Ga8O11F2 (C2/m, monoclinic) by HSE → computed band gap 4.4 eV
CrVO4-type TlPO4 by HSE → computed band gap 2.6 eV
Ca6BeTh6F30 (R-3, rhombohedral) by DD-r2SCANH with spin-orbit coupling → computed band gap 2.5 eV
TiNb4S4 (R-3m, rhombohedral) by r²SCAN → computed band gap 0.0 eV
Li2BiNbO6 (R3, rhombohedral) by r2SCANh → computed band gap 2.9 eV
TmWN3 (C2/c, monoclinic) by r²SCAN (remark: 4f levels left out) → computed band gap 2.6 eV
YInS2 (C2/m, monoclinic) by r2SCAN+rVV10 → computed band gap 0.8 eV
YAuTe2 (P3m1, trigonal) by HSE → computed band gap 1.1 eV
Ti3MoTe3O2F16 (P1, triclinic) by HSE → computed band gap 2.8 eV
CdSnSe2 (Cmc21, orthorhombic) by r²SCAN → computed band gap 1.5 eV
K2MgGeTe4 (I-42m) by r2SCAN+rVV10 → computed band gap 0.9 eV
Pb3CdI8 (R-3m, rhombohedral) by HSE → computed band gap 2.8 eV
KZr2N3 (P-3m1) by r²SCAN → computed band gap 2.0 eV
As2S15 (C2/c) by HSE → computed band gap 2.7 eV
Li2HgGeTe4 (I-42m, tetragonal) by HSE → computed band gap 1.2 eV
AgAlI4 (Pnma, orthorhombic) by HSE → computed band gap 3.8 eV
ScCo2P2 (P-3m1, trigonal) by r²SCAN → computed band gap 0.0 eV
Mg9Zn2O10(OH)F (P2/m, monoclinic) by r2SCAN+rVV10 → computed band gap 4.2 eV
MgBe2(PO4)2 (P-3, trigonal) by HSE → computed band gap 8.2 eV
GaAl3O6 (P-1, triclinic) by HSE → computed band gap 5.8 eV; vs experiment: GaAl3O6 (alloy, R-3c): band gap 7.88 eV (film, XPS energy-loss onset)
Cu2Se (P4212, tetragonal) by HSE → computed band gap 0.2 eV; vs experiment: Cu2Se (phase not stated): band gap 1.4 eV (300 K, indirect)
BaAl2HfO6 (C2/c, monoclinic) by HSE → computed band gap 6.6 eV
GaSnSbO6 (Pnc2, orthorhombic) by HSE → computed band gap 3.3 eV
La2InSbN2 (R3m, rhombohedral) by HSE → computed band gap 1.4 eV
Ca7Ta16PoO48 (Fmm2, orthorhombic) by r2SCANh → computed band gap 1.6 eV
Bi2NiMn2O8 (C2/m, monoclinic) by r2SCAN+U+rVV10 → computed band gap 1.3 eV
BaCu2Te2 (Pnma) by HSE06+D3 → computed band gap 1.1 eV
SrCu2O4 (Cmmm, orthorhombic) by HSE → computed band gap 2.5 eV
Ga7Al7O18 (R32, rhombohedral) by HSE → computed band gap 2.6 eV
RbNb3O7(O2) (C2/m, monoclinic) by HSE → computed band gap 3.6 eV
rhombohedral YOF (R-3m, rhombohedral) by r²SCAN → computed band gap 5.5 eV; vs experiment: band gap 7.2 eV (powder)
pyrochlore La2Hf2O7 by DD-RSH-CAM with spin-orbit coupling → computed band gap 7.1 eV; vs experiment: La2Hf2O7 (Fd-3m): band gap 5.6 eV (film, photoconductivity)